DFT results

| crystal | symmetry | system | method | remark | result | experiment |
|---|---|---|---|---|---|---|
| CoSi | C2/m | - | HSE06 hybrid DFT | - | computed band gap 0.00 eV | - |
| Ni4In3Sn3 | P2/m | 1 + 1 superlattice | WC | - | density of states within about 0.4 eV of the Fermi level 0.416 states/eV per atom | - |
| Al2 Gd1 In1 | P4/mmm, no. 123 | - | PET-OMat-S (machine-learned potential) | - | bulk modulus 68 GPa | - |
| C2 Mg2 Mo2 Ti1 Zr1 | P3m1, no. 156 | 1/1 superlattice | DFT (PBEsol) | - | formation energy -0.28 eV/atom | - |
| Co2 Ni2 Si6 Ta1 V1 | Pm, no. 6 | 2/2 superlattice | DFT (PBEsol) | - | formation energy -0.52 eV/atom | - |
| Al2 Ba1 Ga6 Sr1 | P4mm, no. 99 | 1/1 superlattice | MACE-MPA-0 (machine-learned potential) | - | volume 22.7 Å³/atom | - |
| Ag1 Cs1 F5 K1 | Pmmm, no. 47 | 1/1 superlattice | PET-MAD-S 1.6 (machine-learned potential) | - | volume 19.9 Å³/atom | - |
| Cd1 Mg1 Se1 Te1 | P4/mmm, no. 123 | 1/1 superlattice | r2SCAN meta-GGA | - | density 5.775 g/cm³; mean distance to the nearest neighbour 2.898 Å; lattice constant a 4.127 Å; lattice constant c 5.797 Å; mean distance from Te to its 6 nearest neighbours 2.911 Å; mean distance from Se to its 6 nearest neighbours 2.911 Å | - |
| Cd1 Mg4 Ti2 Zn1 | P4/mmm, no. 123 | 1/1 superlattice | SevenNet-0 (machine-learned potential) | not the ground state | shear modulus (Hill average) 14.29 GPa; Young's modulus (Hill average) 39.57 GPa; elastic constant C11 68.28 GPa; elastic constant C12 60.70 GPa; elastic constant C13 46.33 GPa; elastic constant C33 70.62 GPa | - |
| Cd3 Co1 Mg2 | R-3m, no. 166 | - | HSE06 hybrid DFT | - | computed band gap 0.00 eV | - |
| B1 Pt2 | P4/mmm, no. 123 | - | HSE12s | - | computed band gap 0.00 eV | - |
| NiAs-type BaO | P6<sub>3</sub>/mmc, no. 194 | - | PET-OMAD-S (machine-learned potential) | - | bulk modulus 71 GPa | BaO (Fm-3m): bulk modulus = 74.06 GPa (298 K, isothermal) |
| C1 Mo1 V1 | P3m1, no. 156 | 1/1 superlattice | HSE06 hybrid DFT | - | computed band gap 0.00 eV | C1 Mo1 V1 (hexagonal): band gap = 0 eV (a metal, no gap) |
| F2 Np1 O2 | - | ultrathin sheet | PBEsol+U+SOC | - | ionization potential 9.34 eV | - |
| Bi1 I1 Se1 | P6<sub>3</sub>mc, no. 186 | - | rVV10 | doubtful: it includes the strain energy of another functional's geometry | formation energy -0.58 eV/atom | Bi1 I1 Se1 (Pnma): formation enthalpy = -103 kJ/mol (at 298 K, by electromotive force measurements) |
| delta-AuSn | P63/mmc | - | WC | - | volume 23.0 Å³/atom | volume = 22.35 Å³/atom (diffraction) |